| Compound | Symmetry | Case | Method | Calculated band gap [eV] | expt. |
|---|---|---|---|---|---|
| Sr₂CoGe | R3m, No. 160 | - | r2SCAN meta-GGA | 0.00 | - |
| Sc₈AsP₃Te₄ | R3̄m, No. 166 | - | MS0 | 0.00 | - |
| WSBr4 | P-1 | - | HSE06+D3 | 2.25 | - |
| Zr₂TiS₄Se₂ | P3m1, No. 156 | - | N12-SX | 0.78 | - |
| Li₁₂As₂BiP | Imm2, No. 44 | - | PBE0-1/3 | 1.86 | - |
| CH₃SiNO | Pnma, No. 62 | at 2 GPa | rVV10 | 5.34 | - |
| Ga₂NSb | P3m1, No. 156 | at 10 GPa | r2SCAN meta-GGA | 0.00 | - |
| CoPd | Pmma, No. 51 | +3% biaxial strain in the (001) plane, other dimensions held | DFT (PBEsol) | 0.00 | unstrained Pd0.5Co0.5 (alloy): band gap 0 eV (metallic, no gap) |
| ordered PbCdS₁.₅Se₀.₅ | R3m, No. 160 | - | HSE06 hybrid DFT | 1.30 | - |
| Ca₃SiO | Imma, No. 74 | +1% uniaxial strain along [100] | evGW@r²SCAN | 0.93 | unstrained Ca3SiO (Imma): band gap 0.87 eV (powder, diffuse reflectance) |
| bismuth tungstate (Bi₂WO₆) | Aea2, No. 41 | - | r2SCAN meta-GGA | 2.52 | - |
| Bi₇SbTe₁₂ | Pm, No. 6 | - | HSE06+D3(BJ) | 0.90 | - |
| VSn₄Te₁₀ | P3̄m1, No. 164 | -3% uniaxial strain along [11-20] | HISS | 0.00 | - |
| Sn₇Se₅Te₂ | R3̄m, No. 166 | +1.12% shear strain between [0001] and [1-100] | DFT (PBEsol) | 0.00 | - |
| SnMgS₂ | R3̄m, No. 166 | at 1.5 GPa | r2SCAN meta-GGA | 0.59 | - |
| krypton (Kr) | Fm3̄m, No. 225 | - | SCAN0 | 9.78 | Kr (solid): band gap 11.6 eV (ionization to conduction band bottom) |